Computed values

Ga2SiO5 (Cmcm)
functional: HISS
mean atomic volume: 9.8 Å^3/atom

KLuO2 (R-3m)
functional: PBEsol+D4
static dielectric constant ε_0: 14.3

PtS6Te2 (C2/m)
functional: r2SCAN meta-GGA
remark: doubtful: it includes the strain energy of another functional's geometry
formation energy per atom: -0.10 eV/atom

Ba2Br2HgO2 (C2/m)
functional: HSE06 hybrid DFT
average distance from O to the nearest atom: 1.988 angstrom

CsIr3Rb2Te6 (Cm)
functional: DFT (PBEsol)
Debye characteristic temperature from elastic data: 198.5 K

In3AlSb3As (Pmm2)
functional: r²SCAN0
calculated VBM–CBM gap: 1.28 eV

ordered Y3Zn2In0.5Ga0.5 (C2/m)
functional: BEEF-vdW
DOS within ~0.4 eV of E_F: 0.796 states/eV per atom

HgCd2Sn2Te5 (Imm2)
functional: DFT-LDA
remark: doubtful
DOS within ~0.2 eV of E_F: 0.271 states/eV per atom

PdSn3Sr2 (Cm)
functional: HSE06 hybrid DFT
minimum optical phonon frequency ω_min at the Γ point (imaginary modes negative): 69.90 cm^-1

ordered Sc1.5In0.5YN3 (P3m1)
functional: PET-OMAD-S (machine-learned potential)
formation energy per atom: -1.61 eV/atom

Ca2PF (Pmmn), +2% biaxial strain in the (001) plane
functional: rVV10
energy relative to the unstrained structure: 5.176 meV atom⁻¹
average in-plane stress (σ_xx + σ_yy)/2 (tensile > 0): 1.951 GPa

GaNRuSr2 (P4/mmm)
functional: WC
DOS within ~0.2 eV of E_F: 0.439 states/eV per atom

Al2AsSb (P-4m2), +2.4% biaxial strain in the (001) plane
functional: r²SCANh
mean atomic volume: 26.5 Å^3/atom

AlAuMgPt (F-43m)
functional: r2SCAN meta-GGA
λ_ep: 0.636
mean free path of electrons at room temperature: 12.05 nm

CrB-type GeY
functional: MS0
DOS within ~0.2 eV of E_F: 0.468 states/eV per atom
average band velocity magnitude at E_F: 4.890 10⁵ m/s

Al6CuRu (Fm-3m)
functional: r2SCAN meta-GGA
remark: doubtful
DOS within ~0.2 eV of E_F: 0.360 states/eV per atom

Ruddlesden-Popper Ba2O4Sn
functional: CHGNet 0.3.0 (machine-learned potential)
mean atomic volume: 17.1 Å^3/atom
measured: volume = 16.17 Å³/atom (diffraction)

CsBrF2 (Pnnm), +1% biaxial strain in the (010) plane
functional: r2SCAN meta-GGA
calculated VBM–CBM gap: 3.93 eV

C3Si5Ge8 (R3m)
functional: HSE06 hybrid DFT
remark: doubtful: it includes the strain energy of another functional's geometry
formation energy per atom: 0.47 eV/atom

Ga2Mn4TaV (I4/mmm)
functional: r²SCAN+rVV10
remark: doubtful
mean atomic volume: 14.0 Å^3/atom

Ca2RhCuGa (Imm2), at 2 GPa
functional: DFT-LDA
mean atomic volume: 18.7 Å^3/atom

Hg2Mg3Te6Zn (P3m1)
functional: PET-MAD-S 1.6 (machine-learned potential)
C44: 11.44 GPa
Hill-averaged Poisson ratio: 0.341
longitudinal sound velocity v_l (polycrystalline): 3.218 km/s
transverse acoustic velocity v_T in polycrystalline form: 1.582 km/s
Debye characteristic temperature from elastic data: 164.1 K

Ga2In3As3Sb2 (Imm2)
functional: PET-MAD-S 1.6 (machine-learned potential)
G_VRH: 27.06 GPa
E_VRH: 69.22 GPa
Hill-averaged Poisson ratio: 0.279
estimated Vickers hardness (empirical correlation): 4.086 GPa
longitudinal sound velocity v_l (polycrystalline): 3.992 km/s
transverse acoustic velocity v_T in polycrystalline form: 2.210 km/s

PtCoSi (F-43m)
functional: DFT (PBEsol)
formation energy per atom: -0.56 eV/atom

AlCSc2Ti (P4/mmm)
functional: MACE-MPA-0 (machine-learned potential)
bulk modulus B: 107 GPa

ScTa3Zr2 (P-62m)
functional: r²SCAN+SOC
DOS within ~0.2 eV of E_F: 1.236 states/eV per atom

N4ScZr3 (Cmmm)
functional: rVV10
mean atomic volume: 12.2 Å^3/atom

Pb6S3Se2 (C2)
functional: r2SCAN meta-GGA
average bond length from S to its 6 closest atoms: 2.981 angstrom
average bond length from Se to its 6 closest atoms: 3.039 angstrom

In2KSe4Ta (I-42m)
functional: WC
formation energy per atom: -0.64 eV/atom

Cu2LaZn2 (I4/mmm)
functional: BEEF-vdW
minimum optical phonon frequency ω_min at the Γ point (imaginary modes negative): 85.08 cm^-1

CuPdTa (P-6m2), in the TaNiCu lattice
functional: DFT (PBEsol)
DOS within ~0.2 eV of E_F: 0.556 states/eV per atom
average band velocity magnitude at E_F: 5.451 10⁵ m/s
intraband plasma frequency ω_p (isotropic average): 6.560 eV
ω_p (basal plane): 5.968 eV
bare c-axis plasma frequency ω_p,c: 7.607 eV
(ρλ)_avg over directions: 7.443 10⁻¹⁶ Ω m²

Ir3PtSi4 (P4/mmm)
functional: r2SCAN meta-GGA
mean atomic volume: 13.4 Å^3/atom